Bi2In3P2Tl (space group C2) by r2SCAN meta-GGA → formation energy -0.09 eV/atom
BTeF (space group R3m) by rev-vdW-DF2 → formation energy -1.01 eV/atom
Ag3AsSe4 (space group P-43m) by DFT-LDA → formation energy 0.10 eV/atom
In2S2Se (space group Imm2) by BEEF-vdW → formation energy -0.57 eV/atom
Ga2PbS2Se2 (space group Cccm) by HSE06 hybrid DFT → formation energy -0.72 eV/atom
N2TiY (space group R-3m) by MS-PBEl → formation energy -1.58 eV/atom
Ag4CaLi2Sr5 (space group C2/m) by DFT-LDA → formation energy -0.18 eV/atom
NbSbTi (space group I4/mmm) by MS2 (remark: doubtful: it includes the strain energy of another functional's geometry) → formation energy -0.46 eV/atom
L21 Ag2InSc by WC (remark: doubtful: it includes the strain energy of another functional's geometry) → formation energy -0.36 eV/atom
MoPt3 (space group I4/mmm) by SCAN+rVV10 → formation energy -0.37 eV/atom
CoIn2PdTi2Zn2 (space group P-4m2) by HSE06 hybrid DFT → formation energy -0.20 eV/atom
Ni2VZn (space group P4/mmm) by HSE06 hybrid DFT (remark: doubtful: it includes the strain energy of another functional's geometry) → formation energy -0.17 eV/atom
As2LaMg2 (space group P-3m1) by HSE06 hybrid DFT (remark: doubtful: it includes the strain energy of another functional's geometry) → formation energy -1.11 eV/atom
B2NP (space group P3m1) by optB88-vdW → formation energy -0.46 eV/atom
Cu3InY2 (space group P4mm) by HSE06 hybrid DFT (remark: doubtful: it includes the strain energy of another functional's geometry) → formation energy -0.22 eV/atom
CuLiTi4 (space group Cmmm) by DFT (PBEsol) → formation energy 0.03 eV/atom
Pt3Ge2 (space group P-3m1) by PET-MAD-S 1.6 (machine-learned potential) → formation energy -0.34 eV/atom
Al4AsInSb4 (space group R3m) by DFT-LDA → formation energy -0.15 eV/atom
Ba3Ca (space group Pmm2) by DFT-LDA → formation energy 0.02 eV/atom
HgS3TeZn3 (space group Cm) by DFT (PBEsol) → formation energy -0.54 eV/atom
hexagonal B2Ti by rSCAN → formation energy -1.13 eV/atom; vs observed: formation enthalpy = -321.9 kJ/mol (298 K, electromotive force)
CdPbSe2Te2Zn2 (space group Cm) by r2SCAN meta-GGA → formation energy -0.56 eV/atom
NaAgCdSiTe4 (space group I-4) by HSE06 hybrid DFT → formation energy -0.46 eV/atom
C3Ta2W2 (space group C2/m) by HSE06 hybrid DFT → formation energy -0.38 eV/atom
S3Se3WZr2 (space group P3m1) by r2SCAN+rVV10 → formation energy -1.24 eV/atom
GaO4Sb (space group F-43m) by r2SCAN+D3(BJ) → formation energy -1.39 eV/atom
Re3S3SeTe2 (space group Cm) by r2SCAN meta-GGA (remark: doubtful: it includes the strain energy of another functional's geometry) → formation energy -0.21 eV/atom
AuSb2 (space group Pnnm) by HSE06 hybrid DFT → formation energy -0.03 eV/atom; vs observed: AuSb2 (Pa-3): formation enthalpy = -19.5 kJ/mol, or -0.0674 eV/atom (298 K)
BiNb2O8Sb (space group I-4) by r2SCAN+D3(BJ)-ATM → formation energy -2.23 eV/atom
AuBi2K5 (space group R-3m) by DFT-LDA (remark: doubtful: it includes the strain energy of another functional's geometry) → formation energy -0.45 eV/atom
Cd3Pt4Zn (space group I4/mmm) by optPBE-vdW → formation energy -0.35 eV/atom
TiNb2 (space group Fd-3m) by SevenNet-l3i5 (machine-learned potential) → formation energy 0.24 eV/atom